Computed values

Zr4N4Cl3I, sheet; r2SCAN+D3(BJ)-ATM; calculated band gap 2.2 eV
GeCrTe3 (R-3); r2SCAN; net moment 0.6 μB per atom [observed: saturation moment per atom 0.6 μB (layered van der Waals honeycomb, single crystal, 2 K, isothermal magnetization)]
Rb2ZnNiCl6 (P-3), Ba substituting for Rb, 1 in 6; HSE06; calculated widest gap near the Fermi level 2.849 eV; calculated gap between filled and empty levels 0.177 eV; net spin moment of the cell 5 μB; largest spin moment on one atom 1.407 μB
SiGe₃ (P4̄m2); LDA; bulk modulus 79 GPa
HfMoN2 (P-6m2), (11-20) surface, 7.3 Å film; PBE; mean distance to the nearest neighbour 2.073 Å; distance between the film's outermost nuclei 6.179 Å; shortest distance between two atoms 2.007 Å
GaScAl2O6 (R3); PBEsol; volume 10 Å³ per atom
Hg₂Zn₃S₄Se(010) slab (Imm2), 4.0 Å film; PBEsol; ionization potential 5.3 eV
AgInSSe(112̄0) slab (R3m), 3.8 Å film; PBEsol; electron affinity 3.6 eV
HfZrTiN₃(010) slab (Imm2), 4.5 Å film; PBE; surface energy 1.4 J/m²
L12 ZrIr₃(111) slab (Pm3̄m), 6.9 Å film; r2SCAN; calculated band gap 0.0 eV
HfSSe (P3m1), two-dimensional structure, 1 layer; HSE06@PBE; calculated band gap 1.6 eV
TiO₂ (Fd3̄m), Ge_Ti, 1 in 8; revPBE (remark: doubtful: it includes the strain energy of another functional's geometry); substitution energy 4.4 eV
BaSrO₂(110) slab (P4/mmm), 10.9 Å film; HSE06@PBE; calculated band gap 3.3 eV
IrPtSi₂ (Cm); PBEsol; lattice constant a 10.85 Å; lattice constant b 7.086 Å; lattice constant c 8.091 Å
Hf₃Nb₂Al₃ (P6₃/mcm), Sc_Nb, 12.5% Sc; AM05; density of states within about 0.4 eV of the Fermi level 0.775 states/eV per atom
AlGaN₂ (P4/mmm); PBEsol; static permittivity 30
HfTi₃N₄ (Pm3̄m), neutral Ti_Hf, 32-atom cell; r2SCAN; mean outward shift of the defect site's first shell of neighbours -0.026 Å; largest shift of a host atom 0.040 Å
Li2NbBiO6 (R3), W substituting for Nb, 1 in 4; PBEsol; lattice constant a 5.365 Å; lattice constant c 14.25 Å; mean distance from the doped site to its 6 nearest neighbours 1.947 Å; change in volume per atom 0.479 %
Zn₈S₆SeTe (Cm); SevenNet-l3i5+D3(BJ) (machine-learned potential); volume 21 Å³ per atom
rock salt SnSe(001) slab (Fm3̄m), 6.0 Å film; r2SCAN; calculated smallest direct gap 1.207 eV [observed: bulk SnSe (orthorhombic layered, Pnma): smallest direct gap 1.06 eV (single crystal, 300 K, spectroscopic ellipsometry)]
GeSi₅N₈ (R3̄m), neutral V_N (next to 4 Si), 28-atom cell, from the pure elements; PBE (remark: doubtful: it includes the strain energy of another functional's geometry); defect formation energy 5.0 eV
SnSSe (P63mc), sheet, 2 layers; LDA+SOC (remark: doubtful); ionization potential 6.4 eV
K₂ReI₃Cl₃ (Fmm2); RPBE; largest spin moment on one atom 2.260 μB
HfTiS₂Se₂ (P3m1), Te_S (next to 3 Hf), 1 in 8; rVV10; substitution energy 1.6 eV